First-principles data

When cubic barium zirconate is calculated with HSE06@PBE, the calculated VBM–CBM gap is 5.0 eV. As measured, it has a band gap of 4.8 eV (cubic perovskite, powder, UV-visible spectroscopy).
We ran GGA-PBEsol on a film with its surfaces parallel to the (001) planes of Na₃PS₄ (sodium thiophosphate) (~14 Å thick, indexed on the ordered crystal's axes) and found that its electron affinity is 3.3 eV.